DFT (PBEsol) predicts that VPt5 (P4/mmm) has an atomic volume of 14.6 Å³ per atom.

r²SCAN+SOC predicts that Sr2AuGa (Amm2) has an atomic volume of 30.4 Å³ per atom.

DFT (r2SCAN) gives Rb3KIn4P4H4 (R3m) an atomic volume of 24.6 Å³ per atom.

DFT (PBEsol) gives CaMg2CdTe3Se (P1) an atomic volume of 26.6 Å³ per atom.

MACE-MPA-0 (machine-learned potential) gives Ba2AuO2I (R-3m) an atomic volume of 29.9 Å³ per atom.

PET-OMat-S (machine-learned potential) gives WPt2Co (Cmcm) (at 6 GPa) an atomic volume of 14.0 Å³ per atom.

rigid-ion Morse (force field) gives cubic CaSiO3 perovskite (Pm-3m) (-0.75% biaxial strain in the (001) plane) an atomic volume of 9.6 Å³ per atom. Measurements on unstrained CaSiO3 (P-1) find a volume of 13.36 Å³/atom (diffraction).

MACE-MPA-0 (machine-learned potential) gives GeHfO4 (Amm2) an atomic volume of 23.4 Å³ per atom. When GeHfO4 (I41/a) is measured, the volume is 10.34 Å³/atom (diffraction).

r²SCAN+rVV10 predicts that Pb3O4 (Pbam) has an atomic volume of 16.5 Å³ per atom. When Pb3O4 (P42/mbc) is measured, the volume is 18.20 Å³/atom (293 K, diffraction).

DFT (r2SCAN) predicts that MnNi2Ga (P4/mmm) (remark: doubtful: it relaxed to a cell whose proportions differ from the given one's by over 8%) has an atomic volume of 12.1 Å³ per atom.

DFT (PBEsol) gives NbMo2O6 (P4_2/mnm) (-1.5% (100) biaxial strain) an atomic volume of 11.0 Å³ per atom.

DFT (PBEsol) gives Cs4F3Br (Pmmm) an atomic volume of 32.0 Å³ per atom.

DFT (PBEsol) gives Sn4CSi3 (Amm2) (-0.5% (001) biaxial strain) an atomic volume of 23.9 Å³ per atom.

DFT (r2SCAN) gives Ti2VTe4 (P-1) (remark: doubtful) an atomic volume of 25.1 Å³ per atom.

rVV10 predicts that C4H8N2S4 (C2/m) has an atomic volume of 13.9 Å³ per atom.

MACE-MPA-0+D3(BJ) (machine-learned potential) predicts that Sb2STe2 (Cm) has an atomic volume of 28.8 Å³ per atom.